Simulation summary

Formula & Space group & Case & experiment & Theory & Remark & Result \\
\hline
NaAgYInI$_6$ & R3 & +2% biaxial strain in the (0001) plane & - & PBEsol & - & volume 38 Å³/atom \\
Mg$_3$SnTe$_4$ & P4/mmm & - & - & HSE06 & - & elastic constant C44 24.95 GPa; Poisson's ratio (Hill average) 0.244; longitudinal speed of sound in a polycrystal 4.100 km/s; transverse speed of sound in a polycrystal 2.385 km/s; elastic Debye temperature 260.2 K \\
tetragonal WO3 & P4/ncc & +1.5% uniaxial strain along [110] & unstrained WO3 (P4/ncc): volume = 13.74 Å³/atom (diffraction) & AM05 & - & volume 14 Å³/atom \\
ordered AgIn$_{0.5}$Al$_{0.5}$Se$_2$ & I$\bar{4}$ & - & - & PBEsol & doubtful & lattice thermal conductivity along the c axis at 300 K 0.940 W/(m K) \\
Bi3Sb3WO12 & R3 & - & - & r²SCAN+D3(BJ) & - & calculated band gap 2.6 eV \\
L12 NiAu$_3$ & Pm$\bar{3}$m & - & - & revTPSS & - & volume 15 Å³/atom \\
1T-PdSe2 & P-3m1 & at 20 GPa & - & rev-vdW-DF2 & - & density of states within about 0.2 eV of the Fermi level 0.405 states/eV per atom; mean Fermi velocity 6.431 10⁵ m/s \\
PbCd4Se5 & Imm2 & - & - & HSE06 & - & calculated band gap 1.9 eV \\
Cl & R$\bar{3}$m & - & - & HSE06+BSE & - & binding energy of the lowest direct exciton 3.026 eV; energy of the lowest bright exciton 2.782 eV \\
HfTaS₂Se₂ & P2/m, no. 10 & - & - & MS0 & - & density of states within about 0.4 eV of the Fermi level 0.375 states/eV per atom \\
MoCo$_3$Al$_2$ & P4/mmm & - & - & EAM (force field) & doubtful: it relaxed to a cell whose proportions differ from the given one's by over 8% & volume 14 Å³/atom \\
Ba$_2$InO$_3$Br & P4/nmm & +1% biaxial strain in the (001) plane & - & PET-OMat-S (machine-learned potential) & - & energy relative to the unstrained cell 1.433 meV/atom; mean in-plane stress, positive in tension 1.146 GPa \\